Simulation summary

Task: estimate the HSE06+D3 result for Po₂TeY₂ [R3̄m].
Answer: cell volume per atom 33 A^3/atom

Task: estimate the r2SCAN result for CoNi5Rh [Cm].
Answer: cell volume per atom 11 A^3/atom

Q: What does r2SCAN give for silica [I4/mcm]?
A: The cell volume per atom is 13 A^3/atom.
In experiments on SiO2 (P3221), the volume is 12.55 Å³/atom (diffraction).

Q: What does r2SCAN give for ReF4 [P2/c]?
A: The cell volume per atom is 15 A^3/atom.

Task: estimate the r2SCAN result for LiMnN [Fddd].
Answer: cell volume per atom 10 A^3/atom

Q: What does r2SCAN give for Ca₂FeO₆Re [P2₁/c]?
A: The cell volume per atom is 11 A^3/atom.

Task: estimate the r2SCAN+rVV10 result for Rb3(OH)3·2H2O [Pm].
Answer: cell volume per atom 12 A^3/atom

Q: What does r2SCAN+U+rVV10 give for H₆MnNiO₆ [P1]?
A: The cell volume per atom is 7 A^3/atom.

Q: What does r2SCAN give for Fe₂H₆N₂S₃ [Cm]?
A: The cell volume per atom is 15 A^3/atom.

Q: What does r2SCAN give for Li₄Ni₃O₆ [C2/m]?
A: The cell volume per atom is 9 A^3/atom.

Q: What does PBE give for inverse perovskite Ba3PbO [Pm-3m]?
A: The cell volume per atom is 34 A^3/atom.
In the lab, it shows a volume of 32.54 Å³/atom (diffraction).

Task: estimate the r2SCANh result for BrCuO₂Pb [Cmmm].
Answer: cell volume per atom 19 A^3/atom

Q: What does HSEsol give for Rb2LiAs7 [Cm]?
A: The cell volume per atom is 29 A^3/atom.

Task: estimate the r2SCAN result for aluminum vanadate [C2/m].
Answer: cell volume per atom 11 A^3/atom

Task: estimate the PBE result for HgPu₃Ru₂ [P4/mmm].
Answer: cell volume per atom 22 A^3/atom

Task: estimate the r2SCAN+U result for KO₈S₂V [C2/m].
Answer: cell volume per atom 14 A^3/atom

Q: What does r2SCAN give for Al₂Be₂O₅ [C222₁]?
A: The cell volume per atom is 8 A^3/atom.

Q: What does r2SCAN give for FeNiAs [P4/nmm]?
A: The cell volume per atom is 13 A^3/atom.

Q: What does r2SCAN give for K₂MoO₃S [C2/m]?
A: The cell volume per atom is 20 A^3/atom.

Q: What does r2SCAN+U give for lithium tetrafluoronickelate(II) [Imma]?
A: The cell volume per atom is 10 A^3/atom.

Q: What does PBE give for La3Mg [Pm-3m]?
A: The cell volume per atom is 34 A^3/atom.

Task: estimate the PBE result for Cs2HgTe2 [C2/m].
Answer: cell volume per atom 58 A^3/atom

Task: estimate the r2SCAN result for F₈HfHgNa₂ [I4̄].
Answer: cell volume per atom 13 A^3/atom

Task: estimate the r2SCAN result for ScPtSn [P-62m].
Answer: cell volume per atom 20 A^3/atom
Experiment gives ScPtSn (P-62c) a volume of 19.13 Å³/atom (diffraction).

Q: What does r2SCAN give for BGdPt₃ [P4mm]?
A: The cell volume per atom is 16 A^3/atom.

Task: estimate the r2SCAN result for F₆MgRbTl [Imma] (ISPIN = 1).
Answer: cell volume per atom 17 A^3/atom

Task: estimate the r2SCAN result for Co₂Mn₂RhSb [P4/nmm].
Answer: cell volume per atom 14 A^3/atom

Q: What does r2SCAN give for GdInMg [P6̄2m]?
A: The cell volume per atom is 26 A^3/atom.

Task: estimate the r2SCAN+U result for AlMgMnO₄ [Imma].
Answer: cell volume per atom 10 A^3/atom

Q: What does PBE give for LiAlS2 [I-42d]?
A: The cell volume per atom is 20 A^3/atom.

Q: What does r2SCAN give for LuPSeZn [P3m1]?
A: The cell volume per atom is 22 A^3/atom.

Task: estimate the r2SCAN result for scandium phosphate [P6₄22].
Answer: cell volume per atom 13 A^3/atom
Experiment gives ScPO4 (I41/amd) a volume of 10.50 Å³/atom (diffraction).